DFT results

At the HSE06 hybrid DFT level, LiZrSe2 (P-3m1) (+0.75% uniaxial strain along [0001]) (remark: without LO-TO splitting) shows a highest Γ-point phonon frequency of 317 cm^-1.
According to optB88-vdW, Cd2Hg2SSeTe2 (Cmm2) (remark: without LO-TO splitting) has a highest Γ-point phonon frequency of 234 cm^-1.
At the DFT (PBEsol) level, SnGeSi6 (Pmm2) (strained +1.5% in shear between [010] and [001]) (remark: without LO-TO splitting) shows a highest Γ-point phonon frequency of 478 cm^-1.
At the DFT (PBEsol) level, W2Nb4C5Si (P3m1) (remark: without LO-TO splitting) shows a highest Γ-point phonon frequency of 710 cm^-1.
According to MACE-MPA-0 (machine-learned potential), NbNi4Al5 (P4/mmm) (remark: without LO-TO splitting) has a highest Γ-point phonon frequency of 342 cm^-1.
At the r2SCAN+D3(BJ) level, InSe (C2/m) ((100) biaxial strain, ε = -1.5%) (remark: doubtful: it relaxed to a cell whose proportions differ from the given one's by over 8%; without LO-TO splitting) shows a highest Γ-point phonon frequency of 222 cm^-1. Experiment gives unstrained InSe (gamma (layered), R3m) a highest zone-centre phonon of 227 cm⁻¹ (Raman).
At the PET-MAD-S 1.6 (machine-learned potential) level, BaGeAs (P-6m2) (remark: without LO-TO splitting) shows a highest Γ-point phonon frequency of 144 cm^-1.
According to DFT (PBEsol), NbAgCu4 (F-43m) (remark: without LO-TO splitting) has a highest Γ-point phonon frequency of 364 cm^-1.
At the DFT (PBEsol) level, Ba2ZnO2I2 (C2/m) (remark: without LO-TO splitting) shows a highest Γ-point phonon frequency of 646 cm^-1.
At the MACE-MPA-0 (machine-learned potential) level, Mo3PdSe8 (R-3) (remark: without LO-TO splitting) shows a highest Γ-point phonon frequency of 169 cm^-1.
At the r2SCAN meta-GGA level, K2SeS (P63mc) (+1.5% biaxial strain in the (0001) plane) (remark: without LO-TO splitting) shows a highest Γ-point phonon frequency of 359 cm^-1.
At the r2SCAN meta-GGA level, orthorhombic CaCl2 (Pnnm) (remark: without LO-TO splitting) shows a highest Γ-point phonon frequency of 251 cm^-1.
At the r2SCAN meta-GGA level, CuAu-I ordered InGaAs2 (P-4m2) (+3% uniaxial strain parallel to [001]) (remark: doubtful: the differences between the cells may be largely numerical noise or rounding; without LO-TO splitting) shows a highest Γ-point phonon frequency of 238 cm^-1.
At the r2SCAN+D3(BJ) level, Hf3Te2 (I4/mmm) (+4.5% strain along [100], no Poisson relaxation) (remark: without LO-TO splitting) shows a highest Γ-point phonon frequency of 178 cm^-1.
According to MACE-MPA-0 (machine-learned potential), BaAu2Sn2 (I4/mmm) (remark: without LO-TO splitting) has a highest Γ-point phonon frequency of 116 cm^-1.
According to HSE06 hybrid DFT, Sc2GeN (P6_3/mmc) (remark: without LO-TO splitting) has a highest Γ-point phonon frequency of 485 cm^-1.
At the DFT (PBEsol) level, Li2O (Fm-3m) (+0.8% uniaxial strain parallel to [110]) (remark: without LO-TO splitting) shows a highest Γ-point phonon frequency of 538 cm^-1. In experiments on unstrained Li2O (antifluorite, Fm-3m), the highest zone-centre phonon is 520 cm⁻¹ (powder, Raman spectroscopy).
At the HSE06 hybrid DFT level, TiPd5Sb (P4/mmm) (remark: without LO-TO splitting) shows a highest Γ-point phonon frequency of 229 cm^-1.
At the DFT (PBEsol) level, NbO (R-3m) (remark: without LO-TO splitting) shows a highest Γ-point phonon frequency of 393 cm^-1.
At the PBE0 level, CdZnSi2As4 (I-4) ((100) biaxial strain, ε = +2%) (remark: without LO-TO splitting) shows a highest Γ-point phonon frequency of 393 cm^-1.
According to DFT (PBEsol), BaCuInSi2 (I-4m2) (on the lattice of BaCuAlSi2) (remark: without LO-TO splitting) has a highest Γ-point phonon frequency of 435 cm^-1.
According to HSE06 hybrid DFT, Ni3Sn (P6_3/mmc) ((0001) biaxial strain, ε = -0.8%) (remark: without LO-TO splitting) has a highest Γ-point phonon frequency of 268 cm^-1.
According to r2SCAN meta-GGA, CdInPSe (R3m) (remark: without LO-TO splitting) has a highest Γ-point phonon frequency of 301 cm^-1.
At the PET-OMat-S (machine-learned potential) level, Cu2Au2Ag (C2/c) ((001) biaxial strain, ε = +1.5%) (remark: without LO-TO splitting) shows a highest Γ-point phonon frequency of 197 cm^-1.